DFT results

We ran DD-r2SCANH on W_Ge (site 2 of 3) in triclinic CaGe₂O₅ (on 1 of 12 sublattice sites) (remark: doubtful) and found that its calculated widest gap near the Fermi level is 3.043 eV. We ran DFT-PBEsol on V_O× (site 3 of 3) in rhombohedral La₄O₉Sr₃ (R3, rhombohedral) (periodic cell with 32 atoms) and found that its calculated widest gap near the Fermi level is 2.033 eV and its calculated gap between filled and empty levels is 0.000 eV. As measured, undoped GeBi4Te7 (P-3m1) has a band gap of 0.21 eV (powder, temperature dependence of resistivity in the intrinsic region). When Br substituting for Te (site 3 of 4) in GeBi4Te7 (P-3m1) (1 in 21) is calculated with optB88-vdW, the calculated widest gap near the Fermi level is 0.475 eV and the calculated gap between filled and empty levels is 0.000 eV. When trigonal CdHgTe₃Zn (P3m1, trigonal) is calculated with DFT-HSE06, the calculated widest gap near the Fermi level is 0.917 eV and the calculated gap between filled and empty levels is 0.917 eV. We ran M08-SO on As substituting for N in Ba3ZnN2O (P4/mmm) (1 in 8) and found that its calculated widest gap near the Fermi level is 3.418 eV and its calculated gap between filled and empty levels is 3.418 eV. When tetragonal AlClH₄Na₂O₄ (P4/nmm, tetragonal) is calculated with DFT-r2SCAN, the calculated widest gap near the Fermi level is 5.362 eV and the calculated gap between filled and empty levels is 5.362 eV. We ran DFT-r2SCAN on trigonal Ba₅Co₅O₁₄ (P3̄m1, trigonal) and found that its calculated widest gap near the Fermi level is 0.333 eV. We ran B1WC on V_Mg× (6-fold site) in monoclinic Mg₄O₈SiTi (C2/m, monoclinic) (periodic cell with 28 atoms) and found that its calculated widest gap near the Fermi level is 2.113 eV, its calculated gap between filled and empty levels is 0.886 eV, its net spin moment of the cell is 2 μB and its largest spin moment on one atom is 0.518 μB. When Cd5S2Te3 (Imm2) is calculated with r2SCAN0, the calculated widest gap near the Fermi level is 2.080 eV and the calculated gap between filled and empty levels is 2.080 eV. When V_In× (site 2 of 2) in monoclinic Ga₂In₃N₈Sc₃ (P2/m, monoclinic) (periodic cell with 32 atoms) is calculated with LDA (VWN) (remark: doubtful: the moment doesn't fit the electron count, so bands are partly filled on this k-mesh), the calculated widest gap near the Fermi level is 0.976 eV and the calculated gap between filled and empty levels is 0.000 eV. When Y3ScO6 (R-3) is calculated with HISS, the calculated widest gap near the Fermi level is 7.072 eV and the calculated gap between filled and empty levels is 7.072 eV. We ran DFT (LDA) on Cu_Mn in tetragonal MnRh₂S₄ (I4₁/amd, tetragonal) (on 1 of 4 sublattice sites) and found that its calculated widest gap near the Fermi level is 0.253 eV and its calculated gap between filled and empty levels is 0.000 eV. When Ga_Zn in orthorhombic ordered Mg₀.₇₅Zn₀.₂₅O (Imm2, orthorhombic) (on 1 of 8 sublattice sites) is calculated with DFT-HSE06, the calculated widest gap near the Fermi level is 3.947 eV and the calculated gap between filled and empty levels is 0.000 eV. We ran DD-RSH-CAM on trigonal Ga₈S₃Se₄Te (P3m1, trigonal) and found that its calculated widest gap near the Fermi level is 1.396 eV and its calculated gap between filled and empty levels is 1.396 eV. We ran DD-RSH-CAM on V_F× (10-fold site) in hexagonal F₆K₂Th (P6̄2m, hexagonal) (periodic cell with 27 atoms) and found that its calculated widest gap near the Fermi level is 8.125 eV, its calculated gap between filled and empty levels is 4.016 eV, its net spin moment of the cell is 1 μB and its largest spin moment on one atom is 0.151 μB. When Cs2Na3LiAs2 (Pm) is calculated with EV93, the calculated widest gap near the Fermi level is 0.751 eV and the calculated gap between filled and empty levels is 0.751 eV.